First-principles data

In the lab, HgI (I4/mmm) shows a band gap of 2.37 eV (at 300 K, by optical absorption, on a single crystal). When HgI (space group #139) (under 1 GPa) is calculated with DD-RSH-CAM, the calculated energy band gap is 2.15 eV.
When TlVS2O8 (space group #12) is calculated with HSE06, the calculated energy band gap is 2.79 eV.
We ran rev-vdW-DF2 on GeTeSe (space group #164) (using the PtTeSe cell parameters) and found that its calculated energy band gap is 0.00 eV.
We ran BEEF-vdW on AuCuIn2Sb4 (space group #156) and found that its calculated energy band gap is 0.00 eV.
When CN2OS2 (space group #19) is calculated with PBEsol+D3(BJ), the calculated energy band gap is 2.27 eV.
We ran PBEsol+D3(BJ) on CF4 (space group #36) (under 3 GPa) and found that its calculated energy band gap is 9.75 eV.
When CaLaPd2As2 (space group #164) is calculated with optB88-vdW, the calculated energy band gap is 0.00 eV.
When TiZr2S5Se (space group #8) ((001) biaxial strain, ε∥ = -2.25%, ε⊥ = 0) is calculated with PBE0, the calculated energy band gap is 1.62 eV.